Computed values

[DFT-r2SCAN] Ho3Ac(OH)12 (space group No. 8) (remark: 4f moments left out): magnetic moment per atom = 0.0 μB/atom
[the study of doping limits (r²SCAN, against HSE06's band edges)] ordered BaTe0.5S0.5 (space group No. 166): p-type dopability limit above the valence band edge = -0.24 eV, n-type doping limit below the CBM = -1.46 eV, larger of the n-type and p-type doping limits = -0.24 eV
[r²SCAN+U] Ni9Al2O12 (space group No. 12): formation enthalpy = -1.7 eV per atom
[DFT-r2SCAN] Sc2Hf3ZrC3N3 (space group No. 156): cell volume per atom = 12 Å³ per atom
[DFT-r2SCAN] cadmium metagermanate ilmenite: shear modulus G = 61 GPa, elastic modulus = 163 GPa
[r²SCAN+rVV10] Au8RuSb7F48 (space group No. 2): ρ_calc = 6.04 g/cc, energy relative to competing phases = 60 meV atom⁻¹, atomisation energy per atom = 3.48 eV per atom
[DFT-HSE06] magnesium ferrite (space group No. 74): theoretical minimum direct energy gap = 3.09 eV
[DFT-r2SCAN] CoRuAu4Al3 (space group No. 63): theoretical band gap = 0.0 eV
[DFT-r2SCAN] CuBe3AlO5 (space group R3m): bulk modulus K = 210 GPa
[the study of adsorption in HSE06+D4 (starting from r²SCAN's structures)] LiMg14Ni4TcO20 (space group No. 11), (001) facet: energy of adsorption of CO from the D4-corrected HSE06 hybrid functional = -1.36 eV, energy of adsorption of H2O from the D4-corrected HSE06 hybrid functional = -0.69 eV, adsorption energy of CO relative to that of H2O at the HSE06-D4 level = -0.67 eV
[DFT-r2SCAN] Mg3Mo4N8 (space group No. 194), (11-24) facet: surface energy = 2.0 J/m^2
[DFT-r2SCAN] SmRu2P2 (space group No. 139): cell volume per atom = 16 Å³ per atom
[r²SCAN+rVV10] In4Sb3Se (space group No. 121), (103) facet: surface energy = 0.5 J/m^2
[the study of adsorption in HSE06 (starting from r²SCAN's structures)] CuCdGeO4 (space group No. 74), (001) facet, slab: large: OH adsorption energy (HSE06) = 0.85 eV
[DFT-HSE06] Sr3PBr3 (space group No. 214): theoretical band gap = 2.7 eV
[DFT-r2SCAN] AgUO2(BO3) (space group Pbcm): formation enthalpy = -2.5 eV per atom
[DFT-r2SCAN] CsTa14Nb4W16S4 (space group P4/mmm): magnetic moment per atom = 0.0 μB/atom
[DFT-PBEsol] Ta4Rh9Pt7 (space group P4/mmm): bulk modulus K = 292 GPa
[DFT-r2SCAN] Si3As2H6 (space group I-43m): theoretical band gap = 3.4 eV
[RPBE] Ti6TaZn3Ga18 (space group No. 99) (remark: −0.31 eV on another face): RPBE-calculated hydrogen adsorption energy ΔE_H* = 0.14 eV
[DFT-r2SCAN] LaZr2N3 (space group P-3m1), (10-11) surface: workfunction = 2.3 eV
[r²SCAN+rVV10] CdSn4Se5 (space group No. 156): shear modulus G = 17 GPa, elastic modulus = 45 GPa
[DFT-r2SCAN] BaCa6O(PO4)4 (space group No. 166), (11-20) facet: surface energy = 0.9 J/m^2
[DFT-r2SCAN] Sc2NiRu (space group Fm-3m), (110) surface: workfunction = 4.0 eV
[DFT-r2SCAN] NaCl-type stannous telluride: bulk modulus K = 44 GPa; vs experiment: bulk modulus = 37.8 GPa (isotropic average of measured elastic constants)
[DFT-HSE06] potassium trifluorostannate(II) (space group No. 19): theoretical minimum direct energy gap = 4.55 eV, bandgap calculated with spin–orbit coupling (SOC) = 4.29 eV
[DFT-r2SCAN] Nb5Bi4 (space group No. 87): ρ_calc = 10.46 g/cc, atomisation energy per atom = 4.63 eV per atom, density of states at the Fermi energy = 0.49 per eV per atom
[DFT-r2SCAN] TaNbSnC (space group No. 164): cell volume per atom = 17 Å³ per atom
[DFT-r2SCAN] Ba2SrNiNb2O9 (space group No. 164): ρ_calc = 6.26 g/cc, energy relative to competing phases = 5 meV atom⁻¹, atomisation energy per atom = 6.22 eV per atom
[DFT-r2SCAN] Ba4MnIr4Cu (space group No. 10), (001) facet: workfunction = 2.7 eV
[derived from r²SCAN, and from the RPA on the lowest face (on RPBE's orbitals, with r²SCAN's relaxation)] Ni2CuAl (space group No. 139): shear modulus × atomic spacing / surface energy (RPA) = 8.5
[DFT-r2SCAN] Ti4Au6N3 (space group P4/mmm): formation enthalpy = -0.9 eV per atom